Computed values

TPSS gives YAgGe (P-62m) a density of states within about 0.2 eV of the Fermi level of 0.148 states/eV per atom.
hybrid DFT (HSE06) gives manganese monoselenide (R-3m) (P = 4 GPa) a calculated band gap of 2.33 eV. When MnSe (NaCl type, Fm-3m) at ambient pressure is measured, the band gap is 2.5 eV.
DFT (PBE) gives CoPd (R-3m) (+1.5% [0001] uniaxial strain) a density of states within about 0.2 eV of the Fermi level of 1.171 states/eV per atom, a mean Fermi velocity of 3.402 10⁵ m/s, a spin polarisation near the Fermi level of -74.79 %, a largest spin moment on one atom of 1.930 μB, an energy relative to the unstrained cell of 2.554 meV/atom and a uniaxial stress, positive in tension of 4.120 GPa. Experimentally, unstrained CoPd (phase not stated) has an ordered moment of 1.97 μB (for Co, neutron diffraction).
hybrid DFT (HSE06) predicts that aluminum trichloride (C2/m) (-1% isotropic strain within the (001) plane) has a calculated band gap of 6.57 eV.
Stillinger-Weber (force field) predicts that Cd3Zn2Se5 (R3m) has a volume of 25.6 Å³ per atom.
DFT-LDA gives KScBr4 (Cmmm) ([001]–[100] shear strain: +3%) a hole mass (harmonic mean over directions) of 2.022 m_e, an energy relative to the unstrained cell of 1.957 meV/atom and a shear stress of 0.649 GPa.
WC predicts that AuCu3-type LaTl3 has a volume of 27.5 Å³ per atom.
DFT (PBE) predicts that monoclinic cobalt monogermanide (+1.2% isotropic strain within the (001) plane) has a density of states within about 0.2 eV of the Fermi level of 0.584 states/eV per atom.
PET-OMat-S (machine-learned potential) gives Pb7S4Se3 (R3m) a bulk modulus of 47 GPa.
CHGNet 0.3.0 (machine-learned potential) predicts that SnSi2O6 (C2) (-2.25% isotropic strain within the (001) plane) has an energy relative to the unstrained cell of 1.411 meV/atom and a mean in-plane stress, positive in tension of -0.788 GPa.
rigid-ion Morse (force field) gives ZnSc2SiO6 (I4/m) (P = 2 GPa) a volume of 10.2 Å³ per atom.
Stillinger-Weber (force field) predicts that Cd2SeTe (P-4m2) has a lowest optical phonon at the zone centre (negative if imaginary) of 88.55 cm⁻¹.
DFT (PBEsol) predicts that Zr2TaCo2Si3 (Cmc2_1) (-0.8% isotropic strain within the (001) plane) has a volume of 14.4 Å³ per atom.
rev-vdW-DF2 predicts that CrS2 (P-3m1) (+0.8% biaxial strain in the (0001) plane) has a magnetic moment of 0.69 μB per atom.
PBE+D3(BJ) gives Re4S5Se3 (Pm) (-3% isotropic strain within the (001) plane) a lattice constant a of 5.577 Å, a lattice constant b of 2.961 Å, a lattice constant c of 12.80 Å, a density of 8.974 g/cm³, a mean distance to the nearest neighbour of 2.411 Å and a shortest distance from Re to its first shell of neighbours of 2.363 Å.
DFT (PBEsol) gives HfSiC2 (R3m) (-1.5% isotropic strain within the (0001) plane) a strain normal to the (0001) plane of 0.782 %.
DFT (PBEsol) predicts that TiSi3C4 (P-4m2) has an electron effective mass of 0.37 electron masses.
DFT-LDA predicts that ReMoWS9 (P3m1) has a formation energy of -0.07 eV per atom.
DFT (PBE) predicts that AuSbS2 (C2/m) (at 2 GPa) has a calculated band gap of 0.00 eV.
DFT-LDA predicts that HfTiGe2 (Pmma) (-0.75% isotropic strain within the (001) plane) has a calculated band gap of 0.00 eV.
hybrid DFT (HSE06) gives Cu2InGaO4 (Pmma) a calculated smallest direct gap of 1.800 eV.
DFT (PBEsol) predicts that RuNiSi2 (P2_1) has a volume of 12.0 Å³ per atom.
PET-OMat-S (machine-learned potential) predicts that Cs2RbAsBr6 (Fm-3m) (+0.5% isotropic strain within the (001) plane) has an energy relative to the unstrained cell of 0.215 meV/atom and a mean in-plane stress, positive in tension of 0.160 GPa.
r²SCAN+D3(BJ) predicts that rock-salt HgO (Fm-3m) has a density of 12.55 g/cm³, a mean distance to the nearest neighbour of 2.429 Å, a lattice constant a of 4.857 Å and a shortest distance from Hg to another atom of 2.429 Å. In experiments on HgO (montroydite, Pnma), the density is 11.23 g/cm³ (298 K).
DFT (PBEsol) predicts that ZrSiO4 (P21) (on the lattice of ZrTiO4) has a calculated smallest direct gap of 2.524 eV.
DFT (PBE) gives TiRuSi2 (Pmn2_1) a density of states within about 0.2 eV of the Fermi level of 0.614 states/eV per atom.
PBE0 gives WMoS4 (P-6m2) (-2% [11-20] uniaxial strain) a calculated band gap of 2.04 eV. Experimentally, unstrained WMoS4 (alloy, P63/mmc) has a band gap of 1.4 eV (photoluminescence at ambient conditions).
PET-OMat-S (machine-learned potential) gives MoMnAl (I4mm) a formation energy of -0.22 eV per atom.
EAM (force field) gives CoAg (Cmmm) a volume of 14.3 Å³ per atom.
HSE06@PBE gives MgIn2HfO6 (P-3m1) (+2.25% [11-20] uniaxial strain) a calculated smallest direct gap of 2.977 eV.
HSE06@PBE predicts that In3GaS4 (Pm) has a calculated band gap of 1.67 eV.
DFT (PBE) predicts that MnVO3 (R-3) (at 3 GPa) (remark: doubtful) has a density of states within about 0.2 eV of the Fermi level of 0.379 states/eV per atom and a spin polarisation near the Fermi level of -78.40 %.